ruthenium oxide RuO2 (P4_2/mnm) by DFT-PBE → average volume per atom 10.6 A^3/atom; vs experiment: volume = 10.46 Å³/atom (diffraction)
intermetallic Ru2PtNi (P4mm) by MACE-MPA-0 (machine-learned potential) → average volume per atom 13.7 A^3/atom
ordered Si0.25Ge0.75 (Cm) by GFN1-xTB (tight binding) → average volume per atom 24.6 A^3/atom
scandium aluminum oxide ScAlO3 (R3c) by SevenNet-l3i5 (machine-learned potential) → average volume per atom 10.0 A^3/atom; vs experiment: ScAlO3 (Pnma): volume = 9.30 Å³/atom (293 K, diffraction)